Computed values

formula & space group & system & functional & result & lab value \\
\hline
CsCl-type CsH & #221 & - & PBE & lattice constant a 3.850 Å; density 3.897 g/cm³; mean distance to the nearest neighbour 3.334 Å; shortest distance between two atoms 3.334 Å & a = 3.82 Å (powder, 100 K); CsH (Fm-3m): density 3.43 g/cm³ \\
ordered Ta$_{1.5}$Nb$_{1.5}$CB$_2$ & #164 & Cl$_\text{C}$ center, 1 of 6 replaced & r²SCAN & lattice constant a 3.263 Å; lattice constant c 15.89 Å; mean distance from the doped site to its 6 nearest neighbours 2.581 Å; change in volume per atom 3.350 % & - \\
cubic antiperovskite Na$_3$OCl & - & - & LDA & lattice constant a 4.386 Å & a = 4.492 Å (295 K, powder X-ray diffraction) \\
In2AsSb & P3m1 & - & PBE & lattice constant a 4.525 Å; lattice constant c 7.450 Å; density 5.358 g/cm³; mean distance to the nearest neighbour 2.734 Å; mean distance from In to its 4 nearest neighbours 2.780 Å & - \\
BiSbSeTe$_2$ & #160 & - & PBE+D3(BJ) & lattice constant a 4.246 Å; lattice constant c 29.45 Å; density 7.204 g/cm³; mean distance to the nearest neighbour 3.018 Å; mean spacing of the layers 9.816 Å & - \\
ordered Hf$_{0.5}$Ti$_{0.5}$O$_2$ & #113 & Nb$_\text{Ti}$ center, 1 of 4 replaced & LDA & lattice constant a 4.693 Å; lattice constant c 6.151 Å; mean distance from the doped site to its 6 nearest neighbours 1.988 Å; change in volume per atom 1.809 % & - \\
TaMoSe4 & Cm & - & r2SCAN+rVV10 & lattice constant a 12.95 Å; lattice constant b 3.388 Å; lattice constant c 5.880 Å; density 7.716 g/cm³; mean distance to the nearest neighbour 2.551 Å; β of the conventional cell 98.68 ° & - \\
PtHfS$_2$Se$_2$ & #6 & - & r2SCAN+D3(BJ) & lattice constant a 5.955 Å; lattice constant b 3.653 Å; lattice constant c 6.013 Å; density 7.561 g/cm³; mean distance to the nearest neighbour 2.473 Å; β of the conventional cell 90.41 ° & - \\
Hf4SSe6Te & Pm & Cl substituting for Se (site 4 of 6), 1 in 12 & PBE+D3(BJ) & lattice constant a 6.412 Å; lattice constant b 3.692 Å; lattice constant c 12.34 Å; mean distance from the doped site to its 3 nearest neighbours 2.671 Å; change in volume per atom -0.824 % & - \\
Zr$_3$O & #182 & - & PBEsol & lattice constant a 5.583 Å; lattice constant c 5.157 Å & Zr3O (P6322): a = 5.617, c = 5.185 Å (powder, doped, neutron diffraction) \\
MoNbSe$_4$ & #187 & - & PBE+D3(BJ) & lattice constant a 3.364 Å; lattice constant c 12.29 Å & - \\
HfWO4 & Pc & Cl substituting for O (site 4 of 4), 1 in 16 & r²SCAN & lattice constant a 5.163 Å; lattice constant b 5.164 Å; lattice constant c 5.231 Å; mean distance from the doped site to its 3 nearest neighbours 2.498 Å; change in volume per atom 4.144 % & - \\
ordered Hf$_{0.5}$Zr$_{0.5}$SiO$_4$ & #119 & Ga$_\text{Si}$ center (site 2 of 2), 1 of 6 replaced & PBEsol & lattice constant a 6.609 Å; lattice constant c 6.064 Å; mean distance from the doped site to its 4 nearest neighbours 1.797 Å; change in volume per atom 1.921 % & - \\
m-ZrO$_2$ & - & La$_\text{Zr}$ center, 1 of 8 replaced & LDA & lattice constant a 5.195 Å; lattice constant b 5.240 Å; lattice constant c 5.300 Å; mean distance from the doped site to its 7 nearest neighbours 2.355 Å; change in volume per atom 4.511 % & - \\
ZrAl & #187 & W$_\text{Zr}$ center, 1 of 18 replaced & r²SCAN & lattice constant a 3.058 Å; lattice constant c 4.861 Å; mean distance from the doped site to its 12 nearest neighbours 2.940 Å; change in volume per atom -1.144 % & - \\
hexagonal WC & #187 & at a (0001) biaxial strain of -3% & PBE & lattice constant a 2.836 Å; lattice constant c 2.881 Å & unstrained WC (hexagonal, P-6m2): a = 2.897 Å \\